Q: What does GGA-PBE give for RhNiAl2 in P4/mmm, #123?
A: The elastic stiffness constant C13 is 149.3 GPa, the elastic stiffness constant C33 is 225.5 GPa and the elastic stiffness constant C44 is 112.5 GPa.

Q: What does GGA-PBE give for Lu4Ti3O12 in R-3, #148?
A: The elastic stiffness constant C13 is 99.30 GPa, the elastic stiffness constant C33 is 171.7 GPa and the elastic stiffness constant C44 is 101.8 GPa.

Task: estimate the GFN1-xTB (tight binding) result for ordered W0.25Mo0.75S2 in P-6m2, #187 (remark: doubtful: it relaxed to a cell whose proportions differ from the given one's by over 8%).
Answer: elastic stiffness constant C13 12.23 GPa, elastic stiffness constant C33 82.65 GPa, elastic stiffness constant C44 7.82 GPa and Poisson's ratio (Hill) 0.291

Q: What does optB88-vdW give for delta′-NbN?
A: The elastic stiffness constant C13 is 155.8 GPa, the elastic stiffness constant C33 is 752.0 GPa, the elastic stiffness constant C44 is 248.5 GPa, the Poisson's ratio (Hill) is 0.263, the speed of sound (longitudinal, polycrystalline) is 8.173 km s⁻¹ and the v_t (polycrystal) is 4.636 km s⁻¹.
Experimentally, NbN (hexagonal epsilon-NbN, P63/mmc) has a Poisson's ratio of 0.272 (ceramic, 300 K, ultrasonic interferometry), a longitudinal speed of sound of 8.77 km/s (ceramic, 300 K, ultrasonic interferometry) and a transverse speed of sound of 4.91 km/s (ceramic, 300 K, ultrasonic interferometry).

Q: What does GGA-PBEsol give for NaGe2 in P-3m1, #164?
A: The elastic stiffness constant C13 is 15.50 GPa, the elastic stiffness constant C33 is 32.30 GPa, the elastic stiffness constant C44 is 10.27 GPa, the Poisson's ratio (Hill) is 0.274, the speed of sound (longitudinal, polycrystalline) is 3.699 km s⁻¹ and the v_t (polycrystal) is 2.064 km s⁻¹.

Task: estimate the LDA result for 3R-TaS2.
Answer: elastic stiffness constant C13 13.67 GPa, elastic stiffness constant C33 72.19 GPa, elastic stiffness constant C44 17.14 GPa and Poisson's ratio (Hill) 0.254

Q: What does GGA-PBEsol give for LiAgCl2 in P4/mmm, #123?
A: The elastic stiffness constant C13 is 34.90 GPa, the elastic stiffness constant C33 is 69.87 GPa, the elastic stiffness constant C44 is 10.98 GPa, the Poisson's ratio (Hill) is 0.371, the speed of sound (longitudinal, polycrystalline) is 3.981 km s⁻¹ and the v_t (polycrystal) is 1.802 km s⁻¹.

Q: What does r²SCAN give for Zr2CO in P4/mmm?
A: The elastic stiffness constant C13 is 90.28 GPa, the elastic stiffness constant C33 is 523.9 GPa, the elastic stiffness constant C44 is 111.1 GPa, the Poisson's ratio (Hill) is 0.249, the speed of sound (longitudinal, polycrystalline) is 7.726 km s⁻¹ and the v_t (polycrystal) is 4.468 km s⁻¹.

Task: estimate the GGA-PBEsol result for BAlAsSb in R3m, #160.
Answer: elastic stiffness constant C13 37.05 GPa, elastic stiffness constant C33 190.4 GPa, elastic stiffness constant C44 42.93 GPa, Poisson's ratio (Hill) 0.234, H_V (empirical estimate) 8.068 GPa and speed of sound (longitudinal, polycrystalline) 5.707 km s⁻¹

Task: estimate the LDA result for ordered GaTe0.25Se0.5S0.25 in R3m, #160.
Answer: elastic stiffness constant C13 13.19 GPa, elastic stiffness constant C33 31.94 GPa, elastic stiffness constant C44 11.25 GPa and Poisson's ratio (Hill) 0.238

Q: What does LDA give for Pb2CdI6 in P3m1, #156?
A: The elastic stiffness constant C13 is 10.80 GPa, the elastic stiffness constant C33 is 23.24 GPa and the elastic stiffness constant C44 is 6.86 GPa.

Q: What does r²SCAN give for TaMoC2 in P4/mmm, #123?
A: The elastic stiffness constant C13 is 172.1 GPa, the elastic stiffness constant C33 is 671.1 GPa, the elastic stiffness constant C44 is 161.8 GPa, the Poisson's ratio (Hill) is 0.259, the speed of sound (longitudinal, polycrystalline) is 7.206 km s⁻¹ and the v_t (polycrystal) is 4.108 km s⁻¹.

Q: What does GGA-PBE give for ScYN2 in P3m1?
A: The elastic stiffness constant C13 is 92.25 GPa, the elastic stiffness constant C33 is 167.9 GPa, the elastic stiffness constant C44 is 102.6 GPa, the Poisson's ratio (Hill) is 0.330, the speed of sound (longitudinal, polycrystalline) is 6.720 km s⁻¹ and the v_t (polycrystal) is 3.385 km s⁻¹.

Q: What does GGA-PBEsol give for InAl2P3 in P3m1?
A: The elastic stiffness constant C13 is 43.93 GPa, the elastic stiffness constant C33 is 151.9 GPa, the elastic stiffness constant C44 is 35.19 GPa, the Poisson's ratio (Hill) is 0.283, the H_V (empirical estimate) is 6.077 GPa and the speed of sound (longitudinal, polycrystalline) is 6.355 km s⁻¹.

Task: estimate the GGA-PBEsol result for ordered MgS0.75Te0.25 in P3m1, #156.
Answer: elastic stiffness constant C13 35.94 GPa, elastic stiffness constant C33 74.82 GPa, elastic stiffness constant C44 13.18 GPa, Poisson's ratio (Hill) 0.359, speed of sound (longitudinal, polycrystalline) 5.163 km s⁻¹ and v_t (polycrystal) 2.422 km s⁻¹

Q: What does GGA-PBE give for Mg2Zn4SSe5 in P3m1, #156?
A: The elastic stiffness constant C13 is 32.25 GPa, the elastic stiffness constant C33 is 102.2 GPa and the elastic stiffness constant C44 is 17.43 GPa.

Task: estimate the r²SCAN result for PtAl2 in I4/mmm, #139.
Answer: elastic stiffness constant C13 95.14 GPa, elastic stiffness constant C33 377.7 GPa, elastic stiffness constant C44 104.8 GPa and Poisson's ratio (Hill) 0.374

Task: estimate the GGA-PBEsol result for Al2PAs in R3m.
Answer: elastic stiffness constant C13 39.17 GPa, elastic stiffness constant C33 148.9 GPa, elastic stiffness constant C44 37.16 GPa, Poisson's ratio (Hill) 0.265, H_V (empirical estimate) 6.366 GPa and speed of sound (longitudinal, polycrystalline) 6.621 km s⁻¹

Q: What does rVV10 give for ScGe2SbTe5 in P3m1, #156?
A: The elastic stiffness constant C13 is 27.13 GPa, the elastic stiffness constant C33 is 66.03 GPa, the elastic stiffness constant C44 is 25.93 GPa and the Poisson's ratio (Hill) is 0.277.

Task: estimate the PBE+D3(BJ) result for BaSi2 in P6/mmm, #191.
Answer: elastic stiffness constant C13 33.48 GPa, elastic stiffness constant C33 100.7 GPa, elastic stiffness constant C44 48.96 GPa, Poisson's ratio (Hill) 0.323, speed of sound (longitudinal, polycrystalline) 4.382 km s⁻¹ and v_t (polycrystal) 2.240 km s⁻¹
In experiments on BaSi2 (Pnma), the longitudinal speed of sound is 4.1 km/s (measured sound velocity).

Q: What does GGA-PBEsol give for InAl2Sb3 in P3m1?
A: The elastic stiffness constant C13 is 27.89 GPa, the elastic stiffness constant C33 is 94.44 GPa, the elastic stiffness constant C44 is 22.80 GPa, the Poisson's ratio (Hill) is 0.280, the H_V (empirical estimate) is 3.897 GPa and the speed of sound (longitudinal, polycrystalline) is 4.206 km s⁻¹.

Q: What does GGA-PBEsol give for hexagonal close-packed Al?
A: The elastic stiffness constant C13 is 56.88 GPa, the elastic stiffness constant C33 is 121.4 GPa, the elastic stiffness constant C44 is 13.99 GPa, the Poisson's ratio (Hill) is 0.370, the speed of sound (longitudinal, polycrystalline) is 6.306 km s⁻¹ and the v_t (polycrystal) is 2.862 km s⁻¹.
Experimentally, Al (Fm-3m) has a Poisson's ratio of 0.35 (refined aluminium), a longitudinal speed of sound of 6.4 km/s (plate (bulk) velocity) and a transverse speed of sound of 3.08 km/s (polycrystal, 293 K).

Q: What does GGA-PBEsol give for ordered Sc0.25In0.25Al0.5N in P3m1, #156?
A: The elastic stiffness constant C13 is 115.9 GPa, the elastic stiffness constant C33 is 260.1 GPa, the elastic stiffness constant C44 is 49.02 GPa, the Poisson's ratio (Hill) is 0.330, the speed of sound (longitudinal, polycrystalline) is 7.481 km s⁻¹ and the v_t (polycrystal) is 3.771 km s⁻¹.

Task: estimate the GGA-PBEsol result for ordered BeZnS1.5Se0.5 in P3m1, #156.
Answer: elastic stiffness constant C13 44.32 GPa, elastic stiffness constant C33 173.2 GPa, elastic stiffness constant C44 37.16 GPa, Poisson's ratio (Hill) 0.277, speed of sound (longitudinal, polycrystalline) 6.011 km s⁻¹ and v_t (polycrystal) 3.336 km s⁻¹

Q: What does GGA-PBEsol give for ordered Mg0.5Zn0.5Se in P3m1, #156?
A: The elastic stiffness constant C13 is 38.81 GPa, the elastic stiffness constant C33 is 95.90 GPa and the elastic stiffness constant C44 is 14.71 GPa.

Q: What does GGA-PBE give for ordered K3OBr0.5I0.5 in P4/mmm, #123?
A: The elastic stiffness constant C13 is 8.55 GPa, the elastic stiffness constant C33 is 39.49 GPa and the elastic stiffness constant C44 is 10.93 GPa.

Task: estimate the GGA-PBE result for VB2 in P6/mmm (on the lattice of TaB2).
Answer: elastic stiffness constant C13 38.65 GPa, elastic stiffness constant C33 212.8 GPa, elastic stiffness constant C44 106.2 GPa, Poisson's ratio (Hill) 0.124, speed of sound (longitudinal, polycrystalline) 8.636 km s⁻¹ and v_t (polycrystal) 5.659 km s⁻¹

Task: estimate the PBE+D3(BJ) result for MoSeTe in P-6m2, #187.
Answer: elastic stiffness constant C13 14.92 GPa, elastic stiffness constant C33 68.94 GPa, elastic stiffness constant C44 26.57 GPa and Poisson's ratio (Hill) 0.191

Task: estimate the GGA-PBE result for ZnSiN2 in P3m1, #156.
Answer: elastic stiffness constant C13 78.95 GPa, elastic stiffness constant C33 369.4 GPa, elastic stiffness constant C44 72.31 GPa, Poisson's ratio (Hill) 0.270, speed of sound (longitudinal, polycrystalline) 7.880 km s⁻¹ and v_t (polycrystal) 4.424 km s⁻¹

Q: What does r2SCAN+D3(BJ) give for Al4TeSeS2 in P3m1?
A: The elastic stiffness constant C13 is 9.08 GPa, the elastic stiffness constant C33 is 31.92 GPa, the elastic stiffness constant C44 is 8.51 GPa and the Poisson's ratio (Hill) is 0.243.

Q: What does GGA-PBEsol give for ordered ZnSe0.75Te0.25 in P3m1, #156?
A: The elastic stiffness constant C13 is 34.72 GPa, the elastic stiffness constant C33 is 116.8 GPa, the elastic stiffness constant C44 is 21.94 GPa, the Poisson's ratio (Hill) is 0.307, the speed of sound (longitudinal, polycrystalline) is 4.173 km s⁻¹ and the v_t (polycrystal) is 2.203 km s⁻¹.

Task: estimate the PBEsol+D3(BJ) result for CdMg4S4Te in R3m.
Answer: elastic stiffness constant C13 39.82 GPa, elastic stiffness constant C33 75.06 GPa, elastic stiffness constant C44 1.35 GPa and Poisson's ratio (Hill) 0.448